TaNiSi2 (space group Pmm2) by PET-OMat-S (machine-learned potential) -> V/N 14.1 Å³ per atom
Cs2CuInBr6 (space group I4/mmm), +1.5% (110) biaxial strain by DFT (PBE) -> V/N 35.6 Å³ per atom
Sc2AlP3 (space group P-6m2) by PET-OMat-S (machine-learned potential) -> V/N 18.3 Å³ per atom
wurtzite magnesia, at 3 gigapascals by PET-OMAD-S (machine-learned potential) -> V/N 10.9 Å³ per atom [experiment: MgO (Fm-3m) at ambient pressure: volume 9.34 Å³/atom (diffraction)]
Sn4Si3C (space group P3m1) by optB88-vdW -> V/N 26.0 Å³ per atom
MgCuPCl (space group P4/mmm) by PBE+D3 -> V/N 17.6 Å³ per atom
ordered Ge0.75Si0.25 (space group P-4m2) by rVV10 -> V/N 23.2 Å³ per atom
ordered ZnGa0.5Al1.5O4 (space group Cm), -0.75% (001) biaxial strain by DFT (PBE) -> V/N 10.3 Å³ per atom
LaVNbO6 (space group C2) by PBE+U -> V/N 13.4 Å³ per atom
HgGa3 (space group P63/mmc) by SevenNet-0 (machine-learned potential) (remark: doubtful: it relaxed to a cell whose proportions differ from the given one's by over 8%) -> V/N 21.1 Å³ per atom
WGeSi (space group I4mm) by DFT (PBE) -> V/N 14.6 Å³ per atom
BaPbTeSe (space group R3m) by DFT (PBE) -> V/N 36.6 Å³ per atom
epsilon-indium(II) selenide by PBEsol+D3(BJ) -> V/N 27.2 Å³ per atom
CoV2P4O14 (space group P-1) by PBE+U -> V/N 12.1 Å³ per atom
Cu2AuSn (space group Fm-3m) by DFT (PBEsol) -> V/N 15.4 Å³ per atom
ordered Hf0.125Zr0.5Ti0.375Si (space group Pm) by MACE-MPA-0 (machine-learned potential) -> V/N 16.5 Å³ per atom
InGa2Bi3 (space group P3m1), at 1.5 gigapascals by DFT (PBEsol) -> V/N 32.6 Å³ per atom
Si3Ge2Sn (space group P3m1) by DFT (PBE) -> V/N 23.9 Å³ per atom
2H-tin(IV) sulfide by PBE+D3(BJ) -> V/N 22.5 Å³ per atom
ordered Hf0.4Zr0.6N (space group R-3m) by PET-OMat-S (machine-learned potential) -> V/N 12.0 Å³ per atom
Pt3NiAl4 (space group R3), +0.5% (0001) biaxial strain by PET-OMAD-S (machine-learned potential) -> V/N 14.0 Å³ per atom
rock-salt yttrium monoantimonide (space group Fm-3m) by DFT (PBEsol) -> V/N 28.6 Å³ per atom [experiment: volume 29.28 Å³/atom (diffraction)]
InAlN2 (space group P3m1) by revTPSS -> V/N 13.1 Å³ per atom
Mg4STe3 (space group P-4m2) by DFT (PBE) -> V/N 31.2 Å³ per atom